compound  symmetry  case  method  remark  result  expt.
Ga₂Al₄N₃As₃  Cm  +1.6% uniaxial deformation along [100]  PBEsol  -  lowest zone-center optical phonon frequency (negative if imaginary) 49.05 cm⁻¹  -
HfCoZn  Cmcm  -  r²SCAN+rVV10  -  formation energy -0.32 eV atom⁻¹  -
La₃BiO₆  R-3  -  PBEsol+D3  doubtful: it includes the strain energy of another functional's geometry  formation energy -2.96 eV atom⁻¹  -
4H-Ge  P63/mmc  -2.4% uniaxial strain along [11-20]  LDA  -  average volume per atom 22.3 A^3/atom  unstrained Ge (Fd-3m): volume 22.63 Å³/atom (diffraction)
Hf₂ZrVN₄  P4mm  -  v2-sregTM  not the ground state  magnetic moment per atom 0.24 μB per atom  -
PbGe₇  P3m1  -  MS-B86bl  -  density of electronic states g(E) within roughly 0.2 eV on either side of the Fermi level 0.136 states/eV per atom  -
YAgO₂  P6₃/mmc  -  HSE06  -  theoretical lowest direct band-gap energy E_dir 4.354 eV  -
As₂GeO₅  Cmc2₁  -  r2SCAN  -  low-frequency dielectric constant 8.6  -
CoNbVO6  P1  -  HSE06  -  formation energy -2.33 eV atom⁻¹  -
ZrZnSb2  Amm2  on the lattice of ZrAlSb2  HSE06  -  theoretical band gap 0.00 eV  -
In₃Ga₄As₇  R3m  -  TM  doubtful: the gap is so narrow that the bands may be crossed or inverted  theoretical band gap 0.06 eV  -
InGa₂Al₃Se₃S₃  P31m  -  r²SCAN+D3(BJ)  -  harmonic mean of the directional hole effective masses 0.509 m0; largest normal-mode wavenumber at the simulation cell's Brillouin-zone center 422.2 cm⁻¹; alloy formation enthalpy from the P3m1 parent compounds GaAlSeS and InAlSeS 2.014 meV atom⁻¹  -
BaCaCO₃F₂  P6₃/mmc  -  SevenNet-0 (machine-learned potential)  -  lowest zone-center optical phonon frequency (negative if imaginary) 45.43 cm⁻¹  -
In₄PAsSb₂  Pmm2  -  PET-OMat-S (machine-learned potential)  -  average volume per atom 32.1 A^3/atom  -
La2Ni8PtSi  Immm  -  PBEsol  -  density of electronic states g(E) within roughly 0.4 eV on either side of the Fermi level 0.845 states/eV per atom; GH 64.09 GPa; Hill-averaged Young's modulus 169.9 GPa; Poisson's ratio (Voigt–Reuss–Hill average) 0.326; polycrystalline longitudinal elastic wave velocity vl 5.115 km s⁻¹; polycrystalline transverse sound velocity 2.601 km s⁻¹  -
WRh  Pmma  -  HISS  -  average volume per atom 14.3 A^3/atom  -